{"compound": "Hf5Mn4Ru", "space_group": "P4/mmm", "method": "r2SCAN", "lattice parameter a [Å]": 3.218, "c lattice constant [Å]": 17.04, "mass per unit volume [g/cm^3]": 11.41, "⟨dNN⟩ [Å]": 2.836, "shortest interatomic distance [Å]": 2.792}
{"compound": "Pd5AuAl6", "space_group": "P2/m", "method": "r2SCAN", "lattice parameter a [Å]": 4.341, "length of lattice vector b [Å]": 6.133, "c lattice constant [Å]": 6.872}
{"compound": "TaWMo3", "space_group": "I4mm", "method": "r2SCAN", "lattice parameter a [Å]": 3.175, "c lattice constant [Å]": 15.96}
{"compound": "RbAuSe", "space_group": "Cmcm", "method": "HSE06", "lattice parameter a [Å]": 6.911, "length of lattice vector b [Å]": 8.425, "c lattice constant [Å]": 7.117, "mass per unit volume [g/cm^3]": 5.793, "⟨dNN⟩ [Å]": 2.788, "shortest interatomic distance [Å]": 2.433, "measured": "a = 6.782, b = 8.332, c = 6.744 Å (diffraction, on the paper's own axes)"}
{"compound": "NbNiAl2", "space_group": "P4/mmm", "system": "Si at the Al position (Si_Al), 1 of 16 replaced", "method": "r2SCAN", "lattice parameter a [Å]": 2.855, "c lattice constant [Å]": 6.899, "average nearest-neighbor distance at the 4-coordinate dopant site [Å]": 2.388, "relative change in volume per atom [%]": -0.576}
{"compound": "MgSc2Pd3", "space_group": "P4/mmm", "method": "r2SCAN", "lattice parameter a [Å]": 3.305, "c lattice constant [Å]": 9.455}
{"compound": "Ba3MoO6", "space_group": "C2/m", "system": "P at the O position (P_O) (4-fold site), 1 of 18 replaced", "method": "r2SCAN", "lattice parameter a [Å]": 11.15, "length of lattice vector b [Å]": 6.330, "c lattice constant [Å]": 6.427, "average nearest-neighbor distance at the doped site [Å]": 2.609, "relative change in volume per atom [%]": 4.512}
{"compound": "KLuO2", "space_group": "P6_3/mmc", "method": "PBEsol", "lattice parameter a [Å]": 3.354, "c lattice constant [Å]": 12.29}
{"compound": "alpha-Ga2O3", "system": "Ni at the Ga position (Ni_Ga), 1 of 28 replaced", "method": "r2SCAN", "lattice parameter a [Å]": 4.985, "c lattice constant [Å]": 13.44, "average nearest-neighbor distance at the 6-coordinate dopant site [Å]": 2.008, "relative change in volume per atom [%]": -0.012}
{"compound": "Y3Se2", "space_group": "P-3m1", "system": "Cl at the Se position (Cl_Se), 1 of 14 replaced", "method": "r2SCAN", "lattice parameter a [Å]": 3.903, "c lattice constant [Å]": 10.02, "average nearest-neighbor distance at the 6-coordinate dopant site [Å]": 2.950, "relative change in volume per atom [%]": -0.402}
{"compound": "L12 NbRu3", "space_group": "Pm-3m", "method": "r2SCAN", "lattice parameter a [Å]": 3.872}
{"compound": "chalcopyrite CuAlSe2", "space_group": "I-42d", "system": "As at the Se position (As_Se), 1 of 16 replaced", "method": "r2SCAN", "lattice parameter a [Å]": 5.580, "c lattice constant [Å]": 11.12, "average nearest-neighbor distance at the 4-coordinate dopant site [Å]": 2.370, "relative change in volume per atom [%]": 0.100}
{"compound": "A15 V3Sn", "system": "Rh at the Sn position (Rh_Sn), doped with 12.5% rhodium", "method": "r2SCAN", "lattice parameter a [Å]": 4.911, "average nearest-neighbor distance at the 12-coordinate dopant site [Å]": 2.678, "relative change in volume per atom [%]": -1.445}
{"compound": "La3AgO6", "space_group": "P2/m", "method": "r2SCAN", "lattice parameter a [Å]": 3.980, "length of lattice vector b [Å]": 5.753, "c lattice constant [Å]": 6.975}
{"compound": "TaIrSi", "space_group": "Pnma", "method": "r2SCAN", "lattice parameter a [Å]": 6.400, "length of lattice vector b [Å]": 3.780, "c lattice constant [Å]": 7.275, "measured": "a = 6.381, b = 3.787, c = 7.268 Å (diffraction, on the paper's own axes)"}
{"compound": "Ir3ZnGa2", "space_group": "P4/mmm", "system": "Ni at the Zn position (Ni_Zn), 1 of 4 replaced", "method": "r2SCAN", "lattice parameter a [Å]": 3.011, "c lattice constant [Å]": 9.005, "average nearest-neighbor distance at the 8-coordinate dopant site [Å]": 2.602, "relative change in volume per atom [%]": -0.561}
{"compound": "K2TiNbO6", "space_group": "P4mm", "method": "r2SCAN", "lattice parameter a [Å]": 3.961, "c lattice constant [Å]": 8.044}
{"compound": "In7P4AsSb2", "space_group": "Cm", "system": "Te at the P position (Te_P) (site 2 of 4), 1 of 12 replaced", "method": "r2SCAN", "lattice parameter a [Å]": 18.92, "length of lattice vector b [Å]": 4.373, "c lattice constant [Å]": 10.67, "average nearest-neighbor distance at the 4-coordinate dopant site [Å]": 2.915, "relative change in volume per atom [%]": 2.509}
{"compound": "Pd9AgSn2", "space_group": "P4/mmm", "method": "r2SCAN", "lattice parameter a [Å]": 4.011, "c lattice constant [Å]": 11.82}
{"compound": "L12 TiRh3", "system": "Y at the Ti position (Y_Ti), doped with 25% yttrium", "method": "r2SCAN", "lattice parameter a [Å]": 3.873, "average nearest-neighbor distance at the 12-coordinate dopant site [Å]": 2.820, "relative change in volume per atom [%]": 4.149}
{"compound": "TiSi4TaC6", "space_group": "P3m1", "method": "r2SCAN", "lattice parameter a [Å]": 3.160, "c lattice constant [Å]": 15.87}
{"compound": "Mg2Cd2HgTe5", "space_group": "Cm", "system": "P substituting for Te (next to 2 Hg and 2 Mg), 1 in 15", "method": "r2SCAN", "lattice parameter a [Å]": 7.904, "length of lattice vector b [Å]": 22.90, "c lattice constant [Å]": 4.587, "average nearest-neighbor distance at the 4-coordinate dopant site [Å]": 2.491, "relative change in volume per atom [%]": -2.197}
{"compound": "trirutile-type NiTa2O6", "system": "Mg at the Ta position (Mg_Ta), 1 of 8 replaced", "method": "HSE06", "lattice parameter a [Å]": 4.670, "c lattice constant [Å]": 9.027, "average nearest-neighbor distance at the 6-coordinate dopant site [Å]": 2.097, "relative change in volume per atom [%]": -3.314}
{"compound": "V13W3", "space_group": "Amm2", "method": "r2SCAN", "lattice parameter a [Å]": 6.056, "length of lattice vector b [Å]": 8.443, "c lattice constant [Å]": 8.616}